r2SCAN+rVV10 gives monoclinic SbPTeSe2 (space group Cm, No. 8) an atomic volume of 27.6 Å³/atom.

r2SCAN meta-GGA predicts that tetragonal Zn5Cu4 (space group I4/mmm, No. 139) (at 12 GPa) has an atomic volume of 11.7 Å³/atom.

DFT-LDA gives rhombohedral BiSbAs2 (space group R3m, No. 160) (+1% uniaxial strain along [1-100]) an atomic volume of 26.8 Å³/atom.

r2SCAN meta-GGA predicts that orthorhombic GaAl2B2P5 (space group Imm2, No. 44) has an atomic volume of 16.7 Å³/atom.

HSE06 hybrid DFT predicts that trigonal Ta5WCN5 (space group P3m1, No. 156) has an atomic volume of 10.7 Å³/atom.

PET-MAD-S 1.6 (machine-learned potential) predicts that LaGa6Zn (space group P4/mmm) has an atomic volume of 19.3 Å³/atom.

SevenNet-0 (machine-learned potential) predicts that CeAg2In (space group Fm-3m) has an atomic volume of 22.7 Å³/atom. When it is measured, the volume is 22.45 Å³/atom (diffraction).

DFT-LDA gives CdTe (+3% uniaxial strain along [001]) an atomic volume of 33.4 Å³/atom. When unstrained CdTe (F-43m) is measured, the volume is 34.01 Å³/atom (diffraction).

r2SCAN meta-GGA gives Cu2ZnSiS4 (space group Pc) (+1% uniaxial strain along [100]) an atomic volume of 18.0 Å³/atom. Experimentally, unstrained Cu2ZnSiS4 (Pmn21) has a volume of 18.26 Å³/atom (296 K, diffraction).

DFT (PBEsol) predicts that Ta3MoAsP3 (space group Amm2) has an atomic volume of 15.5 Å³/atom.

DFT-LDA predicts that trigonal AgLi2LaP2 (space group P-3m1, No. 164) (-3% uniaxial strain along [0001]) has an atomic volume of 16.6 Å³/atom.

r2SCAN meta-GGA predicts that orthorhombic ordered In0.2Ga0.8Sb (space group Imm2, No. 44) has an atomic volume of 30.0 Å³/atom.

DFT-LDA predicts that monoclinic Ir4Tl4AlB (space group C2/m, No. 12) has an atomic volume of 17.2 Å³/atom.

mBEEF predicts that cubic RhSn2 (space group Fm-3m, No. 225) has an atomic volume of 20.9 Å³/atom. Experimentally, RhSn2 (I4/mcm) has a volume of 19.37 Å³/atom (diffraction).

DFT (PBEsol) predicts that rhombohedral Ta2CoAl3 (space group R-3m, No. 166) (+0.5% uniaxial strain along [11-20]) has an atomic volume of 14.4 Å³/atom.

r2SCAN meta-GGA gives Be2SnGeAs4 (space group I-4) an atomic volume of 21.0 Å³/atom.

HSE06 hybrid DFT predicts that tetragonal CaRhZn5 (space group P4/mmm, No. 123) has an atomic volume of 18.8 Å³/atom.

HSE06 hybrid DFT gives monoclinic Co2PtNi2 (space group C2/m, No. 12) an atomic volume of 12.7 Å³/atom.

DFT-LDA gives cubic Ca3SnTe4 (space group Pm-3m, No. 221) an atomic volume of 30.4 Å³/atom.

MACE-MPA-0 (machine-learned potential) gives monoclinic RuAl7 (space group P2/m, No. 10) an atomic volume of 15.4 Å³/atom.

vdW-DF-cx predicts that monoclinic Ba2SrPbTe4 (space group P2/m, No. 10) has an atomic volume of 38.9 Å³/atom.

HSE06 hybrid DFT gives cubic Ni3Ag (space group Pm-3m, No. 221) an atomic volume of 12.5 Å³/atom.

SevenNet-l3i5+D3(BJ) (machine-learned potential) gives monoclinic ordered Mg0.25Hg0.75S0.25Se0.5Te0.25 (space group Cm, No. 8) an atomic volume of 29.1 Å³/atom.

SOGGA gives SrN (space group C2/m) an atomic volume of 20.7 Å³/atom.